{"compound": "LiAu3", "space_group": "I4/mmm, tetragonal", "system": "(001)-plane biaxial strain: +0.75%", "measured": "unstrained LiAu3 (Pm-3m): volume = 15.68 Å³/atom (diffraction)", "method": "PBE", "mean atomic volume [A^3/atom]": 16.9}
{"compound": "stannite Cu2ZnSnSe4", "system": "-0.8% uniaxial strain parallel to [100]", "measured": "unstrained Cu2ZnSnSe4 (I-42m): volume = 22.93 Å³/atom (diffraction)", "method": "PBE", "mean atomic volume [A^3/atom]": 23.9}
{"compound": "SnGe2Si5", "space_group": "P3m1, trigonal", "system": "at a pressure of 6 GPa", "method": "LDA", "density of electronic states g(E) within roughly 0.2 eV on either side of the Fermi level [states/eV per atom]": 0.126}
{"compound": "Rb2Cs2Se3S3", "space_group": "Cm, monoclinic", "method": "PBE", "isotropic shear modulus μ (Hill approximation) [GPa]": 5.70, "Hill-averaged Young's modulus [GPa]": 14.62, "Poisson's ratio (Hill)": 0.281, "longitudinal wave velocity of the polycrystalline aggregate [km s⁻¹]": 2.307, "transverse wave speed c_T in a polycrystalline solid [km s⁻¹]": 1.273}
{"compound": "ZrGeO4", "space_group": "Cmmm, orthorhombic", "system": "+1% uniaxial strain parallel to [100]", "method": "PET-OMAD-S (machine-learned potential)", "strain energy [meV atom⁻¹]": 1.156, "uniaxial tensile stress (negative in compression) [GPa]": 3.297}
{"compound": "KScTi2O6", "space_group": "Amm2, orthorhombic", "method": "PBE+U", "calculated bandgap [eV]": 2.68}
{"compound": "Ba2ZrTiO6", "space_group": "P4/mmm, tetragonal", "system": "-0.5% uniaxial strain parallel to [001]", "method": "PBEsol", "remark": "doubtful", "hole effective mass m_h* harmonically averaged over directions [m₀]": 1.181}
{"compound": "HfTiO4", "space_group": "P2_1/c, monoclinic", "method": "LDA", "structural energy difference relative to the Pc form [meV atom⁻¹]": 48.50}
{"compound": "FeCoF4", "space_group": "Cmmm, orthorhombic", "system": "-1.6% uniaxial strain parallel to [010]", "method": "PBE", "remark": "without LO-TO splitting", "highest Γ-point phonon frequency [cm^-1]": 445}
{"compound": "ferroselite (FeSe2)", "method": "PBEsol", "lowest optical phonon frequency at Γ (imaginary shown as negative) [cm^-1]": 149.5}
{"compound": "CaGa5", "space_group": "F-43m", "method": "MACE-MPA-0 (machine-learned potential)", "formation energy from the elements [eV/atom]": -0.22}
{"compound": "In2AsP", "space_group": "P-4m2", "system": "+2.4% biaxial strain in the (001) plane", "method": "GFN1-xTB (tight binding)", "remark": "without LO-TO splitting", "highest Γ-point phonon frequency [cm^-1]": 319}
{"compound": "HfNbO4", "space_group": "P-4m2", "system": "at 6 GPa", "method": "PBEsol", "density of electronic states g(E) within roughly 0.2 eV on either side of the Fermi level [states/eV per atom]": 0.654}
{"compound": "HfSi3C2Ge2", "space_group": "Cmm2, orthorhombic", "method": "PET-MAD-S 1.6 (machine-learned potential)", "isotropic shear modulus μ (Hill approximation) [GPa]": 38.66, "Hill-averaged Young's modulus [GPa]": 104.3, "Poisson's ratio (Hill)": 0.349, "longitudinal wave velocity of the polycrystalline aggregate [km s⁻¹]": 5.460, "transverse wave speed c_T in a polycrystalline solid [km s⁻¹]": 2.629, "Debye temperature from elastic wave velocities [K]": 349.0}
{"compound": "GeSc2S4", "space_group": "I-4m2, tetragonal", "method": "AM05", "calculated minimum vertical band gap [eV]": 0.905}
{"compound": "face-centered cubic Pt", "measured": "bulk modulus = 277 GPa (isothermal)", "method": "PBE", "compression modulus [GPa]": 250}